Experimentally, unstrained AgAlTe2 (I-42d) has a band gap of 2.3 eV. AgAlTe2 (space group I-42d) (+3% uniaxial strain along [100]) was studied in r2SCAN, where its theoretical smallest direct gap equals 1.654 eV.

TaTiO4 (space group No. 119) (+3% strain along the [100] axis, no transverse cell relaxation) was studied in PBE, where its D(E) averaged from about 0.2 eV below to about 0.2 eV above EF equals 0.610 states/eV per atom, its DOS spin polarization near EF equals 86.91 %, its maximum local spin moment equals 0.672 μB, its strain energy equals 7.651 meV atom⁻¹ and its stress along the uniaxial loading direction (positive for tension) equals 7.568 GPa.

Al2NP (space group No. 156) (+2% equibiaxial strain in (0001)) was studied in PBEsol+D3(BJ), where its minimum optical phonon frequency ω_min at the Γ point (imaginary modes negative) equals 140.9 cm⁻¹.

Within LDA, Al2Cu5Ni (space group No. 166) (-2% equibiaxial strain in (11-20)) is found to have a D(E) averaged from about 0.2 eV below to about 0.2 eV above EF of 0.306 states/eV per atom.

Within PBEsol, YSn2 (space group Cmce) (on the lattice of YPb2) is found to have a D(E) averaged from about 0.4 eV below to about 0.4 eV above EF of 0.682 states/eV per atom.

Within SevenNet-0 (machine-learned potential), Al3BN2As2 (space group No. 25) (remark: doubtful: it relaxed to a cell whose proportions differ from the given one's by over 8%) is found to have a shear modulus (VRH average) of 35.94 GPa and a Young's modulus (Voigt–Reuss–Hill average) of 97.73 GPa.

Ge5O6 (space group No. 14) was studied in MS2, where its harmonic average of the effective mass of holes over crystal directions equals 0.912 mₑ.

Ti2ZrO6 (space group No. 5) was studied in WC, where its theoretical bandgap equals 3.76 eV.

Within EAM (force field), NiPtCoFe (space group No. 25) (under uniaxial strain of +0.8% in the [010] direction) is found to have a V/N of 11.7 Å³ per atom.

Within AM05, Mn2Ca2N (space group No. 123) (remark: doubtful: it includes the strain energy of another functional's geometry) is found to have a formation energy of -0.08 eV/atom.

ordered Cd0.625Hg0.375Te (space group No. 6) (Pm atomic arrangement with 33% mixed pairs) was studied in PET-OMat-S (machine-learned potential), where its formation energy equals -0.34 eV/atom.

Experimentally, Co (P63/mmc) has a saturation moment per atom of 1.7 μB (0 K). Within PBEsol, hcp Co (space group P63/mmc) is found to have a magnetic moment of 1.58 Bohr magnetons per atom.

Mg2SnGeO6 (space group R3) was studied in PBEsol (remark: without LO-TO splitting), where its ω_max(Γ) equals 650 cm⁻¹.

As measured, MgSe (NaCl type (B1), Fm-3m) has a formation enthalpy of -1.41 eV/atom (298 K). zinc-blende MgSe (space group F-43m) was studied in r2SCAN, where its formation energy equals -1.47 eV/atom.

AlCuCo (space group No. 156) was studied in MACE-MPA-0 (machine-learned potential), where its minimum optical phonon frequency ω_min at the Γ point (imaginary modes negative) equals 108.2 cm⁻¹.

ZrGe3O8 (space group Immm) was studied in PBEsol, where its effective mass of electrons equals 0.27 mₑ.

ZrTa2N3 (space group C2/m) was studied in MACE-MPA-0 (machine-learned potential), where its shear modulus (VRH average) equals 65.08 GPa, its Young's modulus (Voigt–Reuss–Hill average) equals 182.2 GPa, its ν (Hill average) equals 0.400, its longitudinal acoustic velocity (polycrystalline average) equals 5.708 km s⁻¹, its transverse wave speed cT in a polycrystalline solid equals 2.330 km s⁻¹ and its Debye temperature derived from elastic moduli equals 348.6 K.

Li2NiCuO4 (space group P2/m) was studied in WC (remark: doubtful: it includes the strain energy of another functional's geometry), where its E − E(I-4m2) equals -20.51 meV atom⁻¹.

Experiment gives Si (Fd-3m) a highest zone-centre phonon of 520 cm⁻¹ (Raman scattering). Within PET-MAD-S 1.6 (machine-learned potential), R8 silicon (remark: without LO-TO splitting) is found to have an ω_max(Γ) of 478 cm⁻¹.

Experiment gives ZrN (Fm-3m) a density of 7.09 g/cm³ (cubic, 298 K) and a = 4.578 Å. B1 zirconium nitride was studied in PBE, where its D_calc equals 7.255 g cm⁻³, its average nearest-neighbor distance equals 2.292 Å, its unit-cell parameter a equals 4.584 Å and its average distance from the N site to its 6 nearest neighbors equals 2.292 Å.

Zr2HfN3 (space group No. 12) (under uniaxial strain of -3% in the [001] direction) was studied in PBEsol, where its theoretical bandgap equals 0.00 eV.

Within r2SCAN, Nb3TiC2N2 (space group No. 156) (-0.5% equibiaxial strain in (0001)) is found to have a unit-cell parameter a of 2.982 Å, a length of lattice vector c of 22.63 Å, a D_calc of 7.215 g cm⁻³, an average nearest-neighbor distance of 2.206 Å, a min. N–1NN distance of 2.209 Å and a largest N–ligand distance in the first coordination shell of 2.285 Å.

ordered ZnS0.5Se0.5 (space group No. 156) (P3m1 atomic arrangement with 38% mixed pairs) was studied in PBE+D4 (remark: doubtful: it includes the strain energy of another functional's geometry), where its energy relative to the ordered P63mc structure equals 0.136 meV atom⁻¹.

AlFeBi2O6 (space group No. 87) was studied in PBEsol, where its magnetic moment equals 0.10 Bohr magnetons per atom.